First-principles data

When In4Ga2N3As3 (Cm) is calculated with PBE, the cell volume per atom is 20.3 Å³ per atom.
We ran GFN1-xTB (tight binding) on wurtzite gallium nitride (ε_[1-100] = +2%, uniaxial) and found that its cell volume per atom is 13.1 Å³ per atom. As measured, unstrained GaN (P63mc) has a volume of 11.52 Å³/atom (diffraction).
When Pt5CoSi2Ge (Pm) is calculated with MACE-MPA-0 (machine-learned potential), the cell volume per atom is 14.5 Å³ per atom.
When NaYAsBr (P4/mmm) (-3% biaxial strain in the (001) plane) is calculated with r2SCAN, the cell volume per atom is 24.0 Å³ per atom.
When In4AsSb3 (Amm2) is calculated with PBEsol, the cell volume per atom is 33.0 Å³ per atom.
We ran PET-OMat-S (machine-learned potential) on HfNbN2 (P-6m2) and found that its cell volume per atom is 11.3 Å³ per atom.
When CuAl2O4 (Fd-3m) is calculated with MACE-MPA-0 (machine-learned potential), the cell volume per atom is 9.7 Å³ per atom. In experiments on CuAl2O4 (Fd-3m), the volume is 9.40 Å³/atom (diffraction).
We ran PBEsol on YScN2 (C2/m) (ε_[100] = +1.6%, uniaxial) and found that its cell volume per atom is 12.9 Å³ per atom.
When rock-salt thallium chloride is calculated with r2SCAN, the cell volume per atom is 33.3 Å³ per atom. Experiment gives TlCl (Pm-3m) a volume of 29.68 Å³/atom (diffraction).
We ran PBEsol on lithium thiogallate (LiGaS2) (P-3m1) (biaxial ε∥ = +1.5%, (0001) plane) and found that its cell volume per atom is 16.5 Å³ per atom. Measurements on unstrained LiGaS2 (Pna21) find a volume of 20.01 Å³/atom (diffraction).
We ran LDA on SrCaHf2O6 (P4/mmm) and found that its cell volume per atom is 13.3 Å³ per atom.
When Li2CaSnO4 (P-3m1) is calculated with PBE+D3(BJ), the cell volume per atom is 12.9 Å³ per atom.
We ran SevenNet-l3i5 (machine-learned potential) on lithium tantalate (LiTaO3) (Cmcm) and found that its cell volume per atom is 14.7 Å³ per atom. When LiTaO3 (R3c) is measured, the volume is 10.56 Å³/atom (diffraction).
When HfSi3O8 (P2) (+1.5% biaxial strain in the (001) plane) is calculated with PBE, the cell volume per atom is 9.1 Å³ per atom.
When FeB-type titanium monosilicide (Pnma) (biaxial ε∥ = +0.75%, (001) plane) is calculated with PBE, the cell volume per atom is 15.1 Å³ per atom.
We ran SevenNet-l3i5 (machine-learned potential) on HfZrSi2O8 (I-4m2) (biaxial ε∥ = +4.5%, (001) plane) and found that its cell volume per atom is 11.9 Å³ per atom.
When SiGe3O8 (Immm) (biaxial ε∥ = +3%, (001) plane) is calculated with MACE-MPA-0 (machine-learned potential), the cell volume per atom is 9.8 Å³ per atom.
We ran PET-OMAD-S (machine-learned potential) on Ga4Br7 (R-3m) and found that its cell volume per atom is 30.4 Å³ per atom.
When MnCoF4 (Cmm2) (-0.8% uniaxial strain along [010]) is calculated with MACE-MPA-0 (machine-learned potential), the cell volume per atom is 13.2 Å³ per atom.
We ran SevenNet-l3i5 (machine-learned potential) on AuInHf2O6 (P4/mmm) and found that its cell volume per atom is 13.6 Å³ per atom.
When cubic perovskite SrNbO3 (biaxial ε∥ = -1.2%, (001) plane) is calculated with PBEsol, the cell volume per atom is 12.9 Å³ per atom. When unstrained SrNbO3 (Pnma) is measured, the volume is 13.07 Å³/atom (diffraction).
When TiSi4C5 (R3m) (biaxial ε∥ = -1.2%, (11-20) plane) is calculated with PBE, the cell volume per atom is 10.8 Å³ per atom.
We ran PBE+D2 on antiperovskite Sr3SnO and found that its cell volume per atom is 26.0 Å³ per atom.
We ran PET-OMat-S+D3(BJ) (machine-learned potential) on tin monoxide (SnO) (Cmc21) (at p = 1 GPa) and found that its cell volume per atom is 16.5 Å³ per atom. Experimentally, SnO (Cmc21) at ambient pressure has a volume of 19.88 Å³/atom (diffraction).
When GeSi2S6 (C222) is calculated with MACE-MPA-0 (machine-learned potential), the cell volume per atom is 28.8 Å³ per atom.
We ran PBE on ScAlN2 (P4/mmm) (-1.5% biaxial strain in the (100) plane) and found that its cell volume per atom is 9.9 Å³ per atom.
We ran r2SCAN on Cd2SSe (R3m) and found that its cell volume per atom is 27.0 Å³ per atom.
When Fe9Pt2Co (P4/mmm) is calculated with EAM (force field), the cell volume per atom is 11.5 Å³ per atom.
When SnSi2Ge3 (Cc) (biaxial ε∥ = -0.75%, (001) plane) is calculated with PBE, the cell volume per atom is 23.9 Å³ per atom.
When GeTiO3 (P4mm) is calculated with PBEsol, the cell volume per atom is 12.3 Å³ per atom.
We ran SevenNet-l3i5 (machine-learned potential) on PdNiGe2 (P21/m) and found that its cell volume per atom is 15.3 Å³ per atom.
When WMo (Cmmm) (biaxial ε∥ = +1%, (001) plane) is calculated with PBE, the cell volume per atom is 16.2 Å³ per atom.